{"formula": "CaRhO3", "sg": "I4/m", "xc": "DFT-HSE06", "calculated VBM–CBM gap [eV]": 0.65}
{"formula": "Cu₃Cd₂Al", "sg": "P4₁32, #213", "xc": "DFT-r2SCAN", "bulk modulus B [GPa]": 113}
{"formula": "NaTa₂N₃", "sg": "P6₃/mmc, #194", "xc": "DFT-r2SCAN", "enthalpy of formation [eV per atom]": -1.07}
{"formula": "Ir₂BeSi", "sg": "Fm3̄m, #225", "xc": "DFT-r2SCAN", "enthalpy of formation [eV per atom]": -0.69}
{"formula": "Ta2NiRhBe2", "sg": "Cmcm", "xc": "DFT-r2SCAN", "V/N [Å³/atom]": 12.6}
{"formula": "In₃Hf₆N₄", "sg": "P6̄m2, #187", "xc": "DFT-r2SCAN", "V/N [Å³/atom]": 15.8}
{"formula": "SnSi₂O₆", "sg": "C2, #5", "xc": "DFT-r2SCAN", "magnetic moment [μB per atom]": 0.00}
{"formula": "NaGaTe₂", "sg": "I4̄2d, #122", "xc": "r2SCAN+rVV10", "mean specific surface energy of the Wulff polyhedron [J m⁻²]": 0.37, "largest {hkl} Wulff area fraction [%]": 51, "flatness of the equilibrium crystal shape": 1, "elongation of the equilibrium crystal shape": 1.05, "sphericity of the equilibrium crystal shape": 0.94, "E_f of a 5 nm nanoparticle [eV per atom]": -0.590}
{"formula": "Y₄C₃", "sg": "I4̄3d, #220", "xc": "r2SCAN+rVV10", "density ρ [g/cm^3]": 5.39, "energy above the convex hull of competing phases [meV/atom]": 39, "cohesive energy [eV per atom]": 6.20}
{"formula": "RbTlGaAlS4", "sg": "C2/c", "xc": "DFT-HSE06", "calculated VBM–CBM gap [eV]": 3.35}
{"formula": "CeMgZr₃N₆", "sg": "P2₁/m, #11", "xc": "DFT-r2SCAN", "magnetic moment [μB per atom]": 0.00}
{"formula": "Mg₃Ni₃Al₂", "sg": "R3̄m, #166", "case": "(213̄1)-oriented surface, no spin", "xc": "DFT-r2SCAN", "surface energy per unit area [J m⁻²]": 1.56}
{"formula": "CsPa₃O₂N₄", "sg": "P2₁/m, #11", "xc": "r2SCAN+rVV10", "enthalpy of formation [eV per atom]": -2.38}
{"formula": "Pt₂Ga₃", "sg": "P3̄m1, #164", "xc": "r2SCAN+rVV10", "modulus of rigidity [GPa]": 48, "Young's modulus [GPa]": 130}
{"formula": "Cu₂HgSnTeSe₃", "sg": "Cm, #8", "case": "(1 1 0)-oriented surface", "xc": "r2SCAN+rVV10", "surface energy per unit area [J m⁻²]": 0.48}
{"formula": "TiVSb4", "sg": "P2/m", "case": "(20-1) surface", "xc": "DFT-r2SCAN", "work function [eV]": 4.88}
{"formula": "Zn₇Ga₂", "sg": "P3̄1m, #162", "xc": "DFT-r2SCAN", "bulk modulus B [GPa]": 79}
{"formula": "ZnSc₄Hf(AsO₄)₆", "sg": "Cm, #8", "xc": "DFT-r2SCAN", "density ρ [g/cm^3]": 4.36, "energy above the convex hull of competing phases [meV/atom]": 44, "cohesive energy [eV per atom]": 5.32}
{"formula": "NaLiCa2Lu2Si2O8F4", "sg": "Fdd2", "case": "(101) surface", "xc": "DFT-r2SCAN", "surface energy per unit area [J m⁻²]": 0.90}
{"formula": "KIr₃O₆", "sg": "P6₃/m, #176", "case": "(0001)-oriented surface", "xc": "DFT-r2SCAN", "surface energy per unit area [J m⁻²]": 0.32}
{"formula": "NaCaIr₂O₆", "sg": "Pmmn, #59", "xc": "DFT-r2SCAN", "modulus of rigidity [GPa]": 64, "Young's modulus [GPa]": 165}
{"formula": "Sr₇GdMn₈Se₈O₄₈", "sg": "P1, #1", "xc": "r2SCANh", "r²SCANh bandgap E_g [eV]": 1.56}
{"formula": "CdSnF₆", "sg": "R3̄, #148", "xc": "r2SCAN+rVV10", "enthalpy of formation [eV per atom]": -2.68}
{"formula": "Mg₄As₂O", "sg": "I4/mmm, #139", "xc": "the study of doping limits (r2SCAN+rVV10, against HSE06's band edges)", "p-type pinning level E_pin − E_VBM [eV]": -0.09, "depth of the n-type pinning level below the bottom of the conduction band [eV]": 0.11}
{"formula": "hieratite (K₂SiF₆)", "xc": "DFT-HSE06", "calculated VBM–CBM gap [eV]": 9.92, "experimental value": "optical gap = 9.6 eV (powder, 7.3 K, exciton peak in synchrotron VUV luminescence excitation spectrum)"}
{"formula": "La2Sc2SnGeO", "sg": "C2/m", "xc": "DFT-r2SCAN", "bulk modulus B [GPa]": 77}
{"formula": "ordered Hf₀.₂₅Zr₀.₇₅O₂", "sg": "P4̄m2, #115", "xc": "DFT-r2SCAN", "modulus of rigidity [GPa]": 41, "Young's modulus [GPa]": 116}
{"formula": "CuMg₂InW₄O₁₆", "sg": "P2/c, #13", "case": "(0 1 0)-oriented surface", "xc": "the study of adsorption in HSE06 (starting from r2SCAN's structures)", "adsorption energy E_ads of CO calculated with the HSE06 hybrid functional [eV]": -0.72}
{"formula": "Li₁₁RhMo₆O₂₄", "sg": "P1, #1", "xc": "DFT-HSE06", "calculated smallest direct band-gap energy E_g,dir [eV]": 2.76, "calculated band gap in the presence of spin-orbit coupling [eV]": 2.73, "density ρ [g/cm^3]": 3.26, "energy above the convex hull of competing phases [meV/atom]": 46}
{"formula": "HfNi₄As₂", "sg": "P4₂/mnm, #136", "case": "(1 1 0)-oriented surface, no spin", "xc": "DFT-r2SCAN", "surface energy per unit area [J m⁻²]": 1.54}
{"formula": "Sr₃Sc₂N₄", "sg": "Pnna, #52", "case": "(1 1 1)-oriented surface", "xc": "DFT-r2SCAN", "surface energy per unit area [J m⁻²]": 0.99}
{"formula": "KLiAgSbSe₄", "sg": "I4̄, #82", "xc": "an optimally tuned hybrid with spin-orbit coupling", "calculated VBM–CBM gap [eV]": 2.10}